First-principles data

With r2SCAN+D4, we obtain for ordered In0.375Ga0.625P0.25As0.75 [R3m, rhombohedral] (under 3 GPa pressure) a calculated minimum vertical band gap of 0.485 eV.
With PBEsol+D3(BJ), we obtain for cesium hexafluorobromate(V) [R-3m, rhombohedral] a calculated minimum vertical band gap of 3.650 eV.
Calculations on AgYO2 [P63/mmc, hexagonal] (under 16 GPa pressure) with GGA-PBEsol yield a calculated minimum vertical band gap of 2.915 eV.
With rVV10, we obtain for ZrSn4S4Se6 [P3m1, trigonal] a calculated minimum vertical band gap of 0.843 eV.
Calculations on Ga2Al2As3Sb [Cmm2] with r2SCANh yield a calculated minimum vertical band gap of 1.256 eV.
With HISS+SOC, we obtain for ZrO2 [Pnma] a calculated minimum vertical band gap of 6.700 eV. Measurements on ZrO2 (monoclinic, P21/c) find a smallest direct gap of 5.3 eV (electron energy loss spectroscopy).
With r2SCAN+D3(BJ), we obtain for stannic sulfide [P42/nmc, tetragonal] a calculated minimum vertical band gap of 1.480 eV. As measured, SnS2 (CdI2 type, P-3m1) has a smallest direct gap of 2.88 eV (single crystal, forbidden direct transitions, optical absorption).
With vdW-DF2, we obtain for PtHfTiSe6 [P312, trigonal] a calculated minimum vertical band gap of 0.597 eV.
Calculations on Cd4CsP2As [P4/mmm, tetragonal] with r2SCANh yield a calculated minimum vertical band gap of 1.285 eV.
With HSE, we obtain for TiRhBi [F-43m] a calculated minimum vertical band gap of 2.006 eV and a hole effective mass (harmonic mean over directions) of 0.537 m_e.
With AM05, we obtain for TaZn2N3 [Cmc21, orthorhombic] a calculated minimum vertical band gap of 2.357 eV.
Calculations on dilithium disulfide [P-1, triclinic] with r²SCAN yield a calculated minimum vertical band gap of 2.151 eV.
With TASK, we obtain for WZn2MgN4 [I-42m, tetragonal] a calculated minimum vertical band gap of 2.969 eV.
Calculations on KGeP [P63mc, hexagonal] with HSE yield a calculated minimum vertical band gap of 1.571 eV.
With DFT-LDA, we obtain for HgKRbTe [F-43m, cubic] a calculated minimum vertical band gap of 1.720 eV.
With HSE, we obtain for CdZn3O4 [P-4m2] (on the lattice of MgZn3O4) a calculated minimum vertical band gap of 1.760 eV. In experiments on CdZn3O4 (alloy, P63mc), the band gap is 2.46 eV (film, near-band-edge luminescence).
Calculations on ordered AlOI0.75Br0.25 [Cm, monoclinic] with HSE06+D3(BJ) yield a calculated minimum vertical band gap of 3.016 eV and a hole effective mass (harmonic mean over directions) of 0.418 m_e.
Calculations on AlScPAs [P-4m2, tetragonal] with MGGAC yield a calculated minimum vertical band gap of 2.072 eV.
Calculations on antiperovskite PbSr3O [Pm-3m, cubic] with HSE yield a calculated minimum vertical band gap of 0.211 eV.
Calculations on Al2In4As3P3 [P3m1, trigonal] with DFT-LDA yield a calculated minimum vertical band gap of 0.403 eV.
Calculations on SrAl2Te4 [P4/nbm] (-2% biaxial strain in the (110) plane) with MN15 yield a calculated minimum vertical band gap of 3.418 eV.
With LAK, we obtain for ZrCdAg2O4 [I-4, tetragonal] a calculated minimum vertical band gap of 0.811 eV.
With DD-PBE0+SOC, we obtain for Cs4BeAs2 [R-3m] a calculated minimum vertical band gap of 2.188 eV.
With HSEsol, we obtain for ordered CdS0.5Se0.5 [R3m, rhombohedral] ((0001) biaxial strain, ε = +3%) a calculated minimum vertical band gap of 1.417 eV.